Task: estimate the r²SCAN+rVV10 result for SrCuScTe2Se (space group Cmcm).
Answer: EFG tensor eigenvalue V_zz for Sr -0.49 ×10²¹ V/m², asymmetry parameter of the electric field gradient at Sr 0.13, Sr quadrupolar coupling constant C_Q (absolute value) 3.60 MHz, highest NQR transition frequency for Sr 0.598 MHz, EFG tensor eigenvalue V_zz for Cu -0.57 ×10²¹ V/m² and asymmetry parameter of the electric field gradient at Cu 0.13

Task: estimate the r²SCAN+rVV10 result for CaZnSb2 (space group I4/mmm, #139).
Answer: heat of formation -0.61 eV atom⁻¹

Q: What does r2SCAN give for MnAu4 (space group I4/m, #87)?
A: The single-crystal elastic constant C11 is 176 GPa, the single-crystal elastic constant C12 is 117 GPa, the single-crystal elastic constant C13 is 131 GPa, the single-crystal elastic constant C33 is 165 GPa, the single-crystal elastic constant C44 is 48.4 GPa and the single-crystal elastic constant C66 is 29.8 GPa.

Task: estimate the r2SCAN result for La4CoZn3 (space group P4/mmm, #123).
Answer: L* 81, a* -3, b* (CIELAB color) -1 and C* 3

Q: What does r²SCAN+rVV10 give for Au2SbTe2 (space group P-3m1, #164)?
A: The resistivity × MFP, worst axis is 13.4 ×10⁻¹⁶ Ω m².

Task: estimate the r²SCAN+U+rVV10 result for LiTiBr4 (space group P2/m, #10).
Answer: electron effective mass at 3° from the a axis 5.3 m0, electron effective mass in a direction tilted 3 degrees from the perpendicular to the ab plane 23 m0 and conduction-band effective mass along b 32 m0

Q: What does r2SCAN give for Ni5Cu2Ga2 (space group C2/m)?
A: The optical reflectivity R at 450 nm is 52 %, the optical reflectivity R at 550 nm is 58 %, the optical reflectivity R at 633 nm is 63 % and the optical reflectivity R at 650 nm is 64 %.

Q: What does r2SCAN give for VNiSi (space group P2_1/m, #11)?
A: The magnetization M is 0.00 Bohr magnetons per atom.

Task: estimate the r2SCAN result for KGaH4 (space group P4_2/nmc, #137).
Answer: in-plane (ab) electron effective mass 0.46 m0 and electron m* (∥ c) 0.63 m0

Q: What does r2SCAN give for GaTi4N2S (space group P-6m2, #187)?
A: The σ_abs/V for a small spherical nanoparticle in water at λ = 400–700 nm is 17 μm²/μm³ and the σ_abs/V for a small spherical nanoparticle in water at λ = 700–1350 nm is 5.5 μm²/μm³.

Task: estimate the r2SCAN result for Tm2Pd2Pb (space group P4/mbm, #127).
Answer: σ_abs/V for a small spherical nanoparticle in water at λ = 400–700 nm 16 μm²/μm³ and σ_abs/V for a small spherical nanoparticle in water at λ = 700–1350 nm 5.5 μm²/μm³

Q: What does r2SCAN give for NaIn(TeO3)2 (space group Pbca, #61)?
A: The energy above the convex hull is 0.0 meV atom⁻¹, the E_coh is 3.96 eV atom⁻¹, the crystal density is 5.37 g/cm3 and the formation energy with SOC is -1.447 eV atom⁻¹.

Task: estimate the r²SCAN+rVV10 result for orthorhombic Sb2Se3.
Answer: average volume of antimony atoms by Bader partitioning 26.4 Å^3 and average volume of selenium atoms by Bader partitioning 32.1 Å^3

Q: What does r2SCAN give for CsK3Sb2O5 (space group Cm, #8)?
A: The cesium 5p occupation number per atom is 5.9, the occupied Cs 5p band center relative to the valence band maximum is -7.54 eV, the potassium 3p occupation number per atom is 6.0, the occupied K 3p band center relative to the valence band maximum is -12.60 eV, the antimony 5s occupation number per atom is 1.3 and the occupied Sb 5s band center relative to the valence band maximum is -6.26 eV.

Task: estimate the r2SCAN result for the 121Sb Mössbauer effect in SrTi2Sb2O (space group P4/mmm, #123).
Answer: asymmetry parameter of the electric field gradient at Sb 0.00

Q: What does r2SCAN give for TiCu5Sn2 (space group P4/mmm)?
A: The EFG tensor eigenvalue V_zz for Ti is -0.33 ×10²¹ V/m², the asymmetry parameter of the electric field gradient at Ti is 0.00, the Ti quadrupolar coupling constant C_Q (absolute value) is 1.95 MHz and the highest NQR transition frequency for Ti is 0.418 MHz.

Task: estimate the r2SCAN result for Cu6GeWSe8 (space group P63mc).
Answer: energy above the convex hull 0.0 meV atom⁻¹, E_coh 3.82 eV atom⁻¹, crystal density 6.08 g/cm3 and formation energy with SOC -0.350 eV atom⁻¹
As measured, Cu6GeWSe8 (cubic) has a density of 6.104 g/cm³ (calculated from X-ray cell).

Task: estimate the r2SCAN result for Ti3GaAl2 (space group Cmmm, #65).
Answer: bare Drude plasma energy 4.78 eV, smallest principal Drude plasma energy ħω_p 4.06 eV, first (lowest) plasmon energy 16.99 eV, solar absorptance α_s (opaque) 45 %, fraction of daylight transmitted by a 10-nm-thick film 27 % and spectral width of the indefinite-permittivity range 0.00 eV

Q: What does r²SCAN+rVV10 give for AgReCl6 (space group C2/m, #12)?
A: The hole DOS mass m_dh is 4.8 m0, the effective density of states in the valence band at 300 K is 2.6e+20 cm⁻³ and the splitting between the top valence band and the next same-spin band is 0.01 eV.

Q: What does HSE06 give for NaZnInCl6 (space group P-31c, #163)?
A: The calculated bandgap is 5.10 eV.

Q: What does r2SCAN give for Nb3GeN (space group Cmcm, #63)?
A: The d_NN(Nb–N) is 2.13 angstrom and the d_NN(Nb–Ge) is 2.64 angstrom.

Task: estimate the r2SCAN result for MgIrGa4 (space group Pmma, #51).
Answer: bare Drude plasma energy 4.10 eV, smallest principal Drude plasma energy ħω_p 3.51 eV, first (lowest) plasmon energy 15.18 eV, solar absorptance α_s (opaque) 43 %, fraction of daylight transmitted by a 10-nm-thick film 13 % and spectral width of the indefinite-permittivity range 0.00 eV

Q: What does r²SCAN+rVV10 give for CsBaVS4 (space group Pnma, #62)?
A: The Ba quadrupolar coupling constant C_Q (absolute value) is 37.3 MHz, the highest NQR transition frequency for Ba is 20.3 MHz, the EFG tensor eigenvalue V_zz for V is -0.60 ×10²¹ V/m², the asymmetry parameter of the electric field gradient at V is 0.52, the V quadrupolar coupling constant C_Q (absolute value) is 0.756 MHz and the highest NQR transition frequency for V is 0.157 MHz.

Task: estimate the r2SCAN result for CaIn (space group I4/mmm, #139).
Answer: bare Drude plasma energy 4.06 eV, smallest principal Drude plasma energy ħω_p 3.00 eV, first (lowest) plasmon energy 11.44 eV, −ε_1/ε_2 at 633 nm 0.51, solar absorptance α_s (opaque) 35 % and fraction of daylight transmitted by a 10-nm-thick film 31 %

Task: estimate the r2SCAN result for Ca2AuGa7 (space group P-4m2, #115).
Answer: interband ε_2 at 0.5 eV 31, interband ε_2 at 0.75 eV 32, interband ε_2 at 1 eV 25, interband ε_2 at 1.25 eV 28, interband ε_2 at 1.5 eV 24 and interband ε_2 at 2 eV 27

Q: What does r2SCAN give for Sc2TaNbGe2 (space group P-4m2, #115)?
A: The scandium 3d occupation number per atom is 1.8, the Sc 3d-band center vs. E_F (occupied states) is -1.77 eV, the tantalum 5d occupation number per atom is 4.0, the Ta 5d-band center vs. E_F (occupied states) is -2.18 eV, the niobium 4d occupation number per atom is 4.4 and the Nb 4d-band center vs. E_F (occupied states) is -2.20 eV.

Q: What does r2SCAN give for V6P2N (space group C2/m, #12)?
A: The heat of formation is -0.91 eV atom⁻¹.

Q: What does r²SCAN+rVV10 give for Ga2GeTe4 (space group I-4, #82)?
A: The mean Bader charge on gallium atoms is 0.68 e, the mean Bader charge on germanium atoms is 0.46 e and the mean Bader charge on tellurium atoms is -0.45 e.

Q: What does r2SCAN give for CoRhGa2 (space group P4/mmm)?
A: The average volume of cobalt atoms by Bader partitioning is 12.2 Å^3, the average volume of rhodium atoms by Bader partitioning is 16.1 Å^3 and the average volume of gallium atoms by Bader partitioning is 11.2 Å^3.

Q: What does r²SCAN+rVV10 give for Ge3Te4 (space group C2/m, #12)?
A: The V/N is 27.6 Å³/atom.

Task: estimate the HSE06 result for BaYMn2O5 (space group P4/nmm).
Answer: largest unsigned sphere-projected magnetic moment among manganese sites 3.93 Bohr magnetons
Experiment gives it an ordered moment of 2.91 μB (for Mn, powder neutron diffraction).

Task: estimate the r2SCAN result for Sc6Au5Zn (space group Cmmm, #65).
Answer: EFG tensor eigenvalue V_zz for Zn 1.63 ×10²¹ V/m², asymmetry parameter of the electric field gradient at Zn 0.96, Zn quadrupolar coupling constant C_Q (absolute value) 4.82 MHz and highest NQR transition frequency for Zn 1.28 MHz